{"compound": "NbTaO5", "space_group": "Pm", "system": "-2% uniaxial strain along [001]", "method": "DFT (LDA)", "remark": "doubtful", "electron band mass [m₀]": 0.68}
{"compound": "Rb2GeSe3", "space_group": "C2/m", "method": "PET-OMat-S (machine-learned potential)", "volume per atom [Å3/atom]": 36.8, "observed": "volume = 33.99 Å³/atom (diffraction)"}
{"compound": "Ti6HfN7", "space_group": "I4/mmm", "method": "PET-OMat-S (machine-learned potential)", "bulk modulus K [GPa]": 268}
{"compound": "Ta3CrV2C6", "space_group": "C2/m", "method": "DFT-PBEsol", "formation energy [eV/atom]": -0.46}
{"compound": "AgYTe2", "space_group": "P-42_1m", "system": "+2% uniaxial strain along [110]", "method": "DFT-PBEsol", "remark": "doubtful", "average electronic part of the relative permittivity": 12.08, "static refractive index n(0) averaged over directions": 3.475}
{"compound": "Ga4Sb3As", "space_group": "P3m1", "method": "PET-MAD-S 1.6 (machine-learned potential)", "volume per atom [Å3/atom]": 27.4}
{"compound": "In4AlP5", "space_group": "Imm2", "system": "at 6 GPa", "method": "DFT-PBEsol", "electron band mass [m₀]": 0.11}
{"compound": "AlGaO3", "space_group": "R3", "method": "PBE+D3", "electron band mass [m₀]": 0.33}